formula & symmetry & case & measured & functional & remark & result \\
\hline
Ru$_2$CuAl & P4/mmm & - & - & LAK & - & V/N 13.3 Å^3/atom \\
ZnPbSn$_2$P$_3$Sb & P1 & - & - & LDA & - & V/N 25.9 Å^3/atom \\
Cs$_4$AuAgAs$_2$ & C2/m & - & - & PBEsol & - & calculated bandgap energy 0.83 eV \\
Si$_2$GeGa & Cm & - & - & LDA & - & ΔH$_f$ 0.20 eV per atom \\
Cd$_2$Ni$_3$Si & R-3m & - & - & LDA & without LO-TO splitting & top zone-centre optical mode 426 cm⁻¹ \\
ordered Cs$_{0.5}$Rb$_{0.5}$LiHgS$_2$ & Cmm2 & - & - & r²SCAN+D3(BJ)-ATM & - & average ε$_∞$ 4.061; mean long-wavelength refractive index 2.015 \\
HfTeSe & C2/m & - & - & r²SCAN+D3(BJ) & without LO-TO splitting & top zone-centre optical mode 207 cm⁻¹ \\
GaAlO$_3$ & R3m & at 0.5 GPa & GaAlO3 (alloy, R-3c): band gap 6.45 eV (film, XPS energy-loss onset) & HSE06+D3(BJ) & - & calculated bandgap energy 3.66 eV \\
Rb2InBiCl6 & R3 & - & - & r2SCAN & - & static dielectric constant κ 18.5 \\
AgCdAlSe3 & Cm & - & - & r2SCAN & - & V/N 26.0 Å^3/atom \\
Ti$_2$RhN & R-3m & - & - & HSE06 & - & mean density of states in a window of roughly ±0.2 eV centred on E$_F$ 0.571 states/eV per atom; mean carrier speed at the Fermi energy 4.038 10⁵ m/s \\
ordered NaLi$_2$P$_{0.5}$Sb$_{0.5}$ & Pmm2 & - & - & optPBE-vdW & without LO-TO splitting & top zone-centre optical mode 447 cm⁻¹ \\
spinel cadmium aluminate & - & +4.5% shear strain between [110] and [001] & - & r2SCAN & - & average nearest-neighbor distance 1.957 Å; smallest first-neighbour distance of aluminum 1.918 Å; longest Al bond length in the first coordination shell 1.963 Å \\
Fe$_2$Co$_3$Ge & P-3m1 & - & - & r2SCAN & - & V/N 11.6 Å^3/atom \\
CdTiO3 & R3c & - & CdTiO3 (Pnma): band gap 2.8 eV (powder, diffuse reflectance) & evGW0@r²SCAN & - & calculated minimum vertical band gap 4.188 eV \\
ordered Sn$_{0.125}$Si$_{0.875}$ & Pmm2 & on the lattice of GeSi7 & - & M11 & - & calculated minimum vertical band gap 4.994 eV \\